Computed values

compound & space group & case & theory & result & measured \\
\hline
cubic Mg$_2$Ge & - & calcium on the magnesium site (Ca$_{\mathrm{Mg}}$), 1/16 substitution & PBEsol0 & calculated max. energy gap near E$_F$ 1.244 eV; calculated E$_{LUMO}$ − E$_{HOMO}$ 1.244 eV & undoped Mg2Ge (Fm-3m): band gap = 0.57 eV (optical indirect gap) \\
monoclinic In$_6$AlP$_4$As$_3$ & Cm & - & MS0 & calculated max. energy gap near E$_F$ 0.568 eV; calculated E$_{LUMO}$ − E$_{HOMO}$ 0.568 eV & - \\
15R-SiC & R3m & Cr substituting for Si (site 5 of 5), 1 in 35 & DD-RSH-CAM & calculated max. energy gap near E$_F$ 2.843 eV; calculated E$_{LUMO}$ − E$_{HOMO}$ 2.843 eV; net spin magnetization integrated over the cell 2 μB; largest single-site spin moment (m$_{max}$) 2.199 μB & undoped SiC (15R, R3m): band gap = 2.9 eV (300 K) \\
monoclinic CaGeO$_3$ & C2/c & neutral calcium self-interstitial (Ca$_{\mathrm{i}}$), calculated in a cell of 40 atoms & GW (G0W0 from PBE) & calculated max. energy gap near E$_F$ 4.426 eV; calculated E$_{LUMO}$ − E$_{HOMO}$ 4.426 eV & - \\